DFT results

HfPbS3 (R-3) (lattice parameters set to BaHfS3 values) was studied in HSE06 hybrid DFT, where its strong optical absorption onset E_onset at 10 μm⁻¹ equals 2.889 eV, its reflectance R at λ = 589 nm equals 25.26 %, its index of refraction at 589 nm equals 3.021, its imaginary refractive index (589 nm) equals 0.000, its index of refraction at 193 nm equals 1.734 and its imaginary refractive index (193 nm) equals 1.500. bcc Ag (at a pressure of 10 GPa) was studied in EAM (force field), where its volume per atom equals 15.8 A^3/atom. Experimentally, Ag (Fm-3m) at ambient pressure has a volume of 16.87 Å³/atom (diffraction). Within PET-OMat-S (machine-learned potential), CoPtAl2 (P21) (-0.75% uniaxial strain along [100]) is found to have an E_strain of 0.459 meV/atom and a uniaxial stress (+ tensile, − compressive) of -1.460 GPa. Within PET-OMat-S (machine-learned potential), HgIn4P4S (R3m) is found to have a VRH shear modulus G of 27.99 GPa, an aggregate Young's modulus Y (VRH) of 72.02 GPa, an elastic stiffness constant C11 of 98.20 GPa, an elastic stiffness constant C12 of 35.84 GPa, an elastic stiffness constant C13 of 31.92 GPa and an elastic stiffness constant C33 of 110.3 GPa. Within rSCAN, BaFeO6Te (P312) (remark: doubtful: it includes the strain energy of another functional's geometry) is found to have an E_form of -1.85 eV per atom. Within SCAN, Be2Se2Te3Zn3 (R3m) is found to have a calculated energy band gap of 1.52 eV. Within HSE06+D3(BJ), C5H11NO2 (P21/c) (at a pressure of 4 GPa) is found to have a volume per atom of 6.9 A^3/atom. In experiments on C5H11NO2 (P21/c) at ambient pressure, the volume is 8.79 Å³/atom (100 K, diffraction). PbFe2ZrO6 (R32) (on the lattice of PbAl2ZrO6) was studied in DFT (PBEsol), where its calculated energy band gap equals 0.00 eV. ordered Co2Si0.5Ge0.5 (Pmn21) was studied in DFT (PBEsol), where its net spin moment equals 0.18 μ_B/atom. Ti5Se4 (I4/m) (at 7.5 GPa) was studied in SOGGA, where its density of states N(E) averaged over approximately EF ± 0.2 eV equals 0.636 states/eV per atom. Zn2SeO (P-4m2) was studied in HISS, where its calculated Eg (direct) equals 2.082 eV, its VRH shear modulus G equals 37.69 GPa, its aggregate Young's modulus Y (VRH) equals 100.5 GPa, its elastic stiffness constant C11 equals 172.4 GPa, its elastic stiffness constant C12 equals 70.45 GPa and its elastic stiffness constant C13 equals 82.72 GPa. Cd2HgTe5Zn2 (R3m) was studied in HSE12, where its calculated energy band gap equals 1.41 eV. Within r2SCAN meta-GGA, LiNbO3-type GeO3Zn (R3c) is found to have a lattice constant a of 5.026 angstrom, a unit-cell edge length c of 13.07 angstrom, a mass density of 6.483 g/cm^3, an average distance from each atom to its closest neighbor of 1.897 angstrom, a shortest O nearest-neighbour distance of 1.876 angstrom and a largest O–ligand distance in the first coordination shell of 1.978 angstrom. Pd2Ni3In2 (C2/m) (+4.5% shear strain between [100] and [010]) was studied in r2SCAN meta-GGA, where its density of states N(E) averaged over approximately EF ± 0.2 eV equals 0.667 states/eV per atom, its E_strain equals 5.786 meV/atom and its shear stress equals 2.902 GPa. Within rSCAN, CdI2-type Te2Zr (under uniaxial strain of -0.8% in the [1-100] direction) is found to have a density of states N(E) averaged over approximately EF ± 0.2 eV of 0.244 states/eV per atom and a ⟨vF⟩ of 4.140 10⁵ m/s. NiSiZr2 (Amm2) was studied in DFT (PBEsol), where its density of states N(E) averaged over approximately EF ± 0.4 eV equals 1.037 states/eV per atom and its configurational energy (Pmma ordering taken as zero) equals -61.95 meV/atom.